r²SCAN run on raspite-type lead tungstate finished: energy above hull (E_hull) = 0.0 meV/atom, atomisation energy per atom = 5.77 eV per atom, D_calc = 8.31 g/cm3, spin-orbit-corrected formation energy per atom = -2.013 eV per atom; vs lab value: density 8.46 g/cm³ (raspite, monoclinic, 298 K); PbWO4 (I41/a): formation enthalpy -1121 kJ/mol (298 K, Kubaschewski's thermochemical tables)
r²SCAN run on beta-potassium carbonate (C2/c) (remark: elastically unstable) finished: single-crystal elastic constant C11 = 79.0 GPa, single-crystal elastic constant C12 = 30.8 GPa, single-crystal elastic constant C13 = 24.6 GPa, single-crystal elastic constant C22 = 80.1 GPa, single-crystal elastic constant C23 = 26.5 GPa, single-crystal elastic constant C33 = 40.5 GPa
r2SCAN+U run on Co2Ca3O7 (Cc) finished: nearest-neighbour Co–O distance = 1.75 Å, nearest-neighbour Ca–O distance = 2.25 Å
r2SCAN+rVV10 run on PtPd2Te6 (C2/m) (remark: elastically unstable) finished: single-crystal elastic constant C11 = 46.4 GPa, single-crystal elastic constant C12 = 19.1 GPa, single-crystal elastic constant C13 = 36.1 GPa, single-crystal elastic constant C22 = 93.9 GPa, single-crystal elastic constant C23 = 35.1 GPa, single-crystal elastic constant C33 = 42.8 GPa
r²SCAN run on AuAs4 (P21/c) finished: Fermi-level density of states g(EF) in the presence of SOC = 0.28 per eV per atom
r2SCAN+rVV10 run on Y4GeSb2Te (P2/m) finished: average volume of yttrium atoms by Bader partitioning = 16.7 Å³, average volume of germanium atoms by Bader partitioning = 37.2 Å³, average volume of antimony atoms by Bader partitioning = 41.5 Å³, average volume of tellurium atoms by Bader partitioning = 40.0 Å³
r²SCAN run on Pu2AcK3O9 (P3m1) finished: conduction-band effective mass = 30.00 mₑ
r2SCAN+rVV10 run on KAs2 (C2/m) finished: me*[010] = 0.10 mₑ, me* (16° from [001]) = 0.28 mₑ, mn* at 16° to the bc-plane normal = 0.71 mₑ
r²SCAN run on YbB2C (P42/mbc) finished: cell volume per atom = 10.5 Å^3/atom
HSE06 run on PdBaCl6 (C2/c) finished: computed min. direct gap = 2.46 eV, computed Eg (with SOC) = 2.33 eV
r2SCAN+U run on P2-sodium cobalt oxide (P63/mmc) finished: average Bader charge of Na = 0.86 e, average Bader charge of Co = 1.47 e, average Bader charge of O = -1.17 e
HSE06 run on TiP4O12 (C2/c) finished: computed min. direct gap = 3.72 eV, computed Eg (with SOC) = 3.66 eV
r2SCAN+U run on CeAg2CsBr6 (R3) finished: local magnetic moment on Ce = 1.01 μB
r²SCAN run on PtSrAsO6 (P312) finished: magnetization = 0.097 T, spin polarization P at the Fermi energy = -99 %
r²SCAN run on Lu4AsS3 (I4/mmm) finished: average Bader charge of Lu = 1.72 e, average Bader charge of As = -1.95 e, average Bader charge of S = -1.65 e
r²SCAN run on Y2FeRh2Ir2B4 (Fmmm), 57Fe Mössbauer spectrum finished: chemical isomer shift of Fe relative to metallic α-iron = -0.03 mm/s, ΔEQ(Fe) = -0.67 mm/s, electric field gradient Vzz at Fe = -3.94 ×10²¹ V/m², Fe quadrupolar asymmetry parameter ηQ = 0.38
r²SCAN run on BaSr2In3 (P4/mmm) finished: Im ε_inter at ħω = 0.5 eV = 32, Im ε_inter at ħω = 0.75 eV = 20, Im ε_inter at ħω = 1 eV = 18, Im ε_inter at ħω = 1.25 eV = 18, Im ε_inter at ħω = 1.5 eV = 18, Im ε_inter at ħω = 2 eV = 12
r²SCAN run on Ba2Cu2TeSF2 (P4mm) finished: D_calc = 5.91 g/cm3
r²SCAN run on In2Pt9Hf (P4/mmm) finished: magnitude of CQ(In) = 17.1 MHz, In NQR frequency ν_NQR (highest line) = 2.85 MHz
r²SCAN run on Sc2Mo4Al3C3 (Cmcm) finished: Im ε_inter at ħω = 3 eV = 12, Im ε_inter at ħω = 5 eV = 10
r²SCAN run on CdNa6Si2 (C2/m) finished: effective electron mass at 20° to the ab-plane normal = 0.25 mₑ, me*[010] = 0.40 mₑ, electron effective mass me* at 20° from a = 0.51 mₑ
r²SCAN run on Ni3Cu (Cmmm) finished: d ln M/d ln V = 1.14, bulk modulus B = 204 GPa
r²SCAN run on ZrRhPdZn (F-43m) finished: average volume of zirconium atoms by Bader partitioning = 12.6 Å³, average volume of rhodium atoms by Bader partitioning = 19.5 Å³, average volume of palladium atoms by Bader partitioning = 18.5 Å³, average volume of zinc atoms by Bader partitioning = 12.8 Å³
r²SCAN run on BiRh3 (Pm-3m) finished: cell volume per atom = 16.0 Å^3/atom
r2SCAN+U run on V2CrO6 (P42/mnm) finished: magnetization M = 0.44 μB per atom
r²SCAN run on Ru2Zr3Si4 (C2/m) finished: N(EF) = 0.43 per eV per atom
r²SCAN run on AmYbBa2O6 (C2/m) finished: nearest-neighbour Am–O distance = 2.13 Å, nearest-neighbour Yb–O distance = 2.21 Å, nearest-neighbour Ba–O distance = 2.73 Å
r²SCAN run on V3Cr3B4 (Amm2) finished: single-crystal elastic constant C11 = 553 GPa, single-crystal elastic constant C12 = 148 GPa, single-crystal elastic constant C13 = 148 GPa, single-crystal elastic constant C22 = 569 GPa, single-crystal elastic constant C23 = 176 GPa, single-crystal elastic constant C33 = 580 GPa
r²SCAN run on Ca2MnRh4As3 (P-4m2) finished: d ln M/d ln V = 0.46, bulk modulus B = 128 GPa
r2SCAN+rVV10 run on NpY3K3Se8 (R-3m) finished: energy above hull (E_hull) = 17 meV/atom, atomisation energy per atom = 4.78 eV per atom, D_calc = 4.56 g/cm3, spin-orbit-corrected formation energy per atom = -1.957 eV per atom
r²SCAN run on Au9MnMg2 (P4/mmm) finished: NN Au–Au separation = 2.89 Å, nearest-neighbour Mn–Au distance = 2.89 Å, nearest-neighbour Mg–Au distance = 2.90 Å
r²SCAN run on Ca3Zn4 (Cmcm) finished: Im ε_inter at ħω = 0.5 eV = 85, Im ε_inter at ħω = 0.75 eV = 50, Im ε_inter at ħω = 1 eV = 33, Im ε_inter at ħω = 1.25 eV = 27, Im ε_inter at ħω = 1.5 eV = 20, Im ε_inter at ħω = 2 eV = 11